Calculated properties

With r2SCAN0, we obtain for half-Heusler TiCoSb a Ti spin moment of 1.14 μB and a Co spin moment of 1.57 μB.
Calculations on bcc V with BEEF-vdW yield a unit-cell parameter a of 3.000 angstrom. Measurements on it find a = 3.04 Å (bcc).
Calculations on OsO4 (space group C2/c) with LDA yield a calculated electronic band gap of 3.23 eV.
With RPBE, we obtain for tetragonal La5Si3 (space group I4/mcm) a La spin moment of 0.16 μB.
Calculations on rock-salt VN (space group Fm-3m) with revTPSS (remark: in its own antiferromagnetic order) yield a net magnetization of 0.00 μB per atom.
Calculations on orthorhombic BaHgSe2 (space group Pmc2_1) with HSE06+D3 yield a unit-cell parameter a of 4.304 angstrom, a b of 14.733 angstrom and a c-axis lattice parameter of 7.521 angstrom. When BaHgSe2 (Pmc21) is measured, a = 4.358, b = 14.881, c = 7.59 Å (153 K, diffraction, on the paper's own axes).
Calculations on Ba3Gd2P4S16 (space group Pbcn) with vdW-DF2 yield a unit-cell parameter a of 19.767 angstrom, a b of 10.579 angstrom and a c-axis lattice parameter of 13.062 angstrom. Experimentally, Ba3Gd2P4S16 (Pbcn) has a = 19.127, b = 10.28, c = 12.648 Å (293 K, diffraction, on the paper's own axes).
With PBE+D3, we obtain for orthorhombic LuNiSi3 (space group Cmmm) a longitudinal elastic wave velocity of 6.10 km s⁻¹, a shear wave velocity of 3.64 km s⁻¹ and a Debye temperature TD of 482 K.
With optB86b-vdW, we obtain for PrFe4P12 (space group Im-3) (remark: 4f moments left out) a Fe spin moment of 0.00 μB.
Calculations on monoclinic BaIn2O4 (space group P2_1/c) with vdW-DF2 yield a formation energy from the elements of -2.08 eV atom⁻¹.
Calculations on spinel CdIn2O4 (space group Fd-3m) with PBE+D3 yield a unit-cell parameter a of 9.256 angstrom. As measured, CdIn2O4 (Fd-3m) has a = 9.167 Å (spinel).
Calculations on RbPb2Cl5 (space group P21/c) (on the r2SCAN+rVV10 structure) with G0W0@r2SCAN yield a calculated electronic band gap of 5.63 eV. In experiments on it, the band gap is 4.83 eV (monoclinic).